Simulation summary

- Ba4 Be3 Si20 (Pm-3n): r²SCAN magnetic moment 0.0 μB/atom
- CuSO4 (Pnma): r2SCAN+U magnetic moment 0.0 μB/atom
- P2 Ru2 Se1 (P21): r2SCAN+rVV10 density 7.46 g/cm³, energy above competing phases 72 meV/atom, cohesive energy 5.25 eV/atom, states at Fermi level 0.24 per eV per atom
- Fe6 Ge1 Si1 (P4/mmm): r2SCAN with spin-orbit coupling in second variation orbital moment of the most magnetic atom in r2SCAN 0.039 μB
- B2 Mo1 O6 Sc1 (C2/c): r²SCAN largest atomic moment 1.76 μB, magnetisation 0.00 T, lead of parallel spins over the best other order -18 meV per magnetic atom
- Ba4 P2 S1 (I-42d): r2SCAN+rVV10 bulk modulus 37 GPa
- As1 Mn3 (Pm-3n): r²SCAN volume 14 Å³/atom
- Au1 Ge2 Rh1 S6 (P21/c): r2SCAN+rVV10 density 5.21 g/cm³, energy above competing phases 3 meV/atom, cohesive energy 4.05 eV/atom
- Fe9Be9AlSi8 (I4mm): r²SCAN shear modulus 157 GPa, Young's modulus 377 GPa
- Al1 Ni1 Zn2 (P42/mnm): the learned potential PET-OMATPES, at its own relaxed structure and not DFT's volume in a learned potential, at its own relaxed structure 15.00 Å³ per atom, formation energy in a learned potential, at its own relaxed structures -0.173 eV per atom, energy above rivals in a learned potential, at its own relaxed structures 183 meV per atom
- F5 Sb2 (C2): r2SCAN+rVV10 volume 16 Å³/atom
- Ag1 F1 (P63/mmc): r²SCAN volume 14 Å³/atom [observed: Ag1 F1 (Fm-3m): volume = 14.89 Å³/atom (diffraction)]
- TiTaB4 (P6/mmm): r²SCAN formation energy -0.9 eV/atom
- In1 Mg1 N3 Zr1 (Pmma): r²SCAN formation energy -1.0 eV/atom
- CeMoO3 (Pnma): r2SCAN+U density 7.10 g/cm³, energy above competing phases -41 meV/atom
- Al1 Ge1 Zr6 (C2/m): r²SCAN formation energy -0.4 eV/atom
- Ga1 In1 Mg1 O4 (R3m): AFQMC on cohesion (against r2SCAN) correction by AFQMC to the cohesive energy 0.00 eV per atom
- Mg1 Mn2 O2 P2 Sr2 (I-4m2): r²SCAN density 4.29 g/cm³, energy above competing phases 196 meV/atom, cohesive energy 4.38 eV/atom, states at Fermi level 0.16 per eV per atom
- zinc-blende ZnS: r²SCAN magnetic moment 0.0 μB/atom
- Cr2 Ga1 Ge1 (P4/nmm): r²SCAN volume 15 Å³/atom
- K4 Nb4 O24 Sr4 Tc3 Ti1 (P-43m): r²SCAN volume 13 Å³/atom
- Ba1 O24 Sr7 Tc4 Ti4(1 0 0) surface (P4/mmm): r²SCAN (remark: may be polar) surface energy 1.7 J/m2
- Ag1 Co1 Ge2 Sn1 (P1): the learned potential PET-OMATPES, at its own relaxed structure and not DFT's volume in a learned potential, at its own relaxed structure 20.04 Å³ per atom, formation energy in a learned potential, at its own relaxed structures 0.052 eV per atom, energy above rivals in a learned potential, at its own relaxed structures 94 meV per atom
- inverse spinel NiAl2O4 (P4122): GGA-PBEsol magnetic moment 0.0 μB/atom